Within hybrid DFT (HSE06), MoNb$_{7}$ [I4/mmm] (remark: doubtful: it includes the strain energy of another functional's geometry) is found to have a formation energy from the elements of -0.02 eV per atom. Zn$_{4}$CdMg$_{3}$S$_{8}$ [P3m1] was studied in DFT (r2SCAN), where its a equals 3.919 Å and its c equals 25.75 Å. A (101)-oriented surface of ZnMg$_{4}$Sr$_{5}$ [P4/mmm] (11.9 Å film) was studied in hybrid DFT (HSE06), where its density of states within about 0.2 eV of the Fermi energy equals 0.797 states/eV per atom. Within hybrid DFT (HSE06), Te substituting for S in zinc-blende CdS [F-43m] (1 in 16) is found to have a theoretical largest E$_{g}$ near the Fermi energy of 1.969 eV and a theoretical HOMO-LUMO gap of 1.969 eV. Measurements on undoped CdS (β, zincblende, F-43m) find a band gap of 2.5 eV. Within DFT (r2SCAN), a neutral vacancy on the iron sublattice (site 4 of 4) in CoFe$_{7}$ [R$\bar{3}$m] (32-atom cell) is found to have a mean radial displacement of the defect's first coordination shell (positive outward) of -0.108 Å and a maximum change in position of a host atom of 0.137 Å. Within HSEsol, the (001) surface of HfTaSi [I4/mmm] (7.2 Å film) is found to have a theoretical band gap of 0.00 eV. A sheet of HfTaSe2Te2 [Cm] (1 layer) was studied in r²SCAN+D3(BJ), where its cleaving energy equals 0.41 J m⁻². Within hybrid DFT (HSE06), ScNi6Si6 [P6/mmm] is found to have a density of states within about 0.4 eV of the Fermi energy of 0.300 states/eV per atom, a G$_{VRH}$ of 89.00 GPa, a Young's modulus (Voigt–Reuss–Hill average) of 230.1 GPa, a C11 of 263.2 GPa, a C12 of 134.4 GPa and a C13 of 110.8 GPa. Within r²SCAN+rVV10, a (010)-oriented surface of Sn$_{2}$CdPbTe$_{4}$ [C2/m] (8.8 Å film) is found to have an ionization energy of 4.65 eV. A (100)-oriented surface of MoNb$_{2}$ [I4/mmm] (8.0 Å film) was studied in r²SCAN+rVV10, where its density of states within about 0.2 eV of the Fermi energy equals 0.940 states/eV per atom. Within hybrid DFT (HSE06), Se substituting for Pb in alpha-PbO2 [Pbcn] (1 in 8) is found to have a theoretical largest E$_{g}$ near the Fermi energy of 1.234 eV and a theoretical HOMO-LUMO gap of 1.234 eV. Experiment gives undoped PbO2 (β, P42/mnm) an optical gap of 1.7 eV. Within DFT (PBEsol), the (010) surface of Sc6PtCu5 [Cmmm] (13.6 Å film) is found to have a work function of 3.53 eV. Within hybrid DFT (HSE06), cadmium on the lithium site (13-fold site) in Li$_{2}$Sb [P31c] (1 in 36) is found to have an energy of substitution of 0.94 eV. The (110) surface of NaCaP [F-43m] (14.2 Å film) was studied in hybrid DFT (HSE06), where its ⟨d$_{NN}$⟩ equals 2.873 Å, its slab thickness between the outermost nuclei equals 12.28 Å and its smallest interatomic separation equals 2.796 Å. A (100)-oriented surface of Zn$_{3}$Cd$_{2}$S$_{5}$ [C2] (4.4 Å film) was studied in DFT (r2SCAN), where its ionization energy equals 6.39 eV. A neutral S vacancy (site 1 of 3) in NbW3S6Se2 [P-6m2] (36-atom cell, from the pure elements) was studied in PET-OMAD-S (machine-learned potential) (remark: doubtful: it includes the strain energy of another functional's geometry), where its defect formation energy equals 3.53 eV. Within EAM (force field), Au8Ag [I4/mmm] is found to have a G$_{VRH}$ of 29.41 GPa, a Young's modulus (Voigt–Reuss–Hill average) of 83.14 GPa, a C11 of 210.8 GPa, a C12 of 120.2 GPa, a C13 of 149.8 GPa and a C33 of 181.2 GPa. A (110)-oriented surface of MnCrVTi [F$\bar{4}$3m] (6.2 Å film) was studied in DFT (LDA) (remark: doubtful), where its density of states within about 0.2 eV of the Fermi energy equals 1.598 states/eV per atom, its spin polarization around the Fermi energy equals -0.41 % and its largest local magnetic moment (spin contribution) equals 1.236 μ_B. A neutral V vacancy in V2Ir3Zn [P4/mmm] (24-atom cell, from the pure elements) was studied in SOGGA (remark: doubtful: it includes the strain energy of another functional's geometry), where its defect formation energy equals 3.03 eV. Cu$_{7}$Ag$_{3}$ [P4/mmm] was studied in PET-OMAD-S (machine-learned potential), where its volume equals 12.9 Å^3/atom. Ti2Ga3 [P4/m] was studied in r²SCAN+SOC, where its density of states within about 0.2 eV of the Fermi energy equals 0.496 states/eV per atom. Within DFT (r2SCAN), lithium on the lead site (site 3 of 4) in Pb$_{8}$Se$_{5}$Te$_{3}$ [P2/m] (1 in 16) is found to have a theoretical largest E$_{g}$ near the Fermi energy of 0.616 eV and a theoretical HOMO-LUMO gap of 0.000 eV. The (110) surface of LaYRuCu [F-43m] (12.2 Å film) was studied in HSEsol+SOC, where its work function equals 3.01 eV. Niobium on the platinum site in Pt$_{2}$SnTiSe$_{8}$ [P$\bar{1}$] (1 in 4) was studied in r²SCAN+SOC, where its density of states within about 0.4 eV of the Fermi energy equals 0.215 states/eV per atom. A (100)-oriented surface of SnZr$_{3}$N [Cmcm] (3.4 Å film) was studied in vdW-DF2, where its density of states within about 0.2 eV of the Fermi energy equals 0.939 states/eV per atom. A (100)-oriented surface of Al$_{5}$Ni$_{2}$TaTi$_{2}$ [P4/mbm] (17.2 Å film) was studied in DFT (r2SCAN), where its work function equals 4.09 eV. A neutral vacancy on the rhodium sublattice (14-fold site) in AuRh$_{4}$Ti$_{3}$ [R$\bar{3}$m] (32-atom cell, from the pure elements) was studied in DFT (r2SCAN), where its defect formation energy equals 2.05 eV. Pd$_{6}$Ge$_{2}$Sb [P$\bar{6}$2m] was studied in PET-OMat-S (machine-learned potential), where its C44 equals 59.68 GPa, its ν$_{H}$ equals 0.376, its polycrystalline longitudinal sound velocity equals 4.274 km s⁻¹, its speed of sound (shear waves, polycrystal) equals 1.906 km s⁻¹ and its Debye characteristic temperature from elastic data equals 252.9 K. Within hybrid DFT (HSE06), delafossite CuGaO2 [R-3m] is found to have a theoretical largest E$_{g}$ near the Fermi energy of 2.427 eV and a theoretical HOMO-LUMO gap of 2.427 eV. Measurements on CuGaO2 (R-3m) find a band gap of 2.55 eV (powder, optical absorption). Within rMS-RPBEl, Pd$_{8}$Mg$_{6}$SbAs [P2/m] (remark: doubtful: it includes the strain energy of another functional's geometry) is found to have a formation energy from the elements of -0.67 eV per atom. A neutral Se vacancy (site 7 of 9) in Ti2Sn3SSe9 [P1] (30-atom cell, from the pure elements) was studied in PET-MAD-S 1.6 (machine-learned potential) (remark: doubtful: it includes the strain energy of another functional's geometry), where its defect formation energy equals 1.22 eV. A (100)-oriented surface of Al$_{4}$CuRu [P4/nbm] (11.9 Å film) was studied in DFT (PBEsol), where its work function equals 4.29 eV.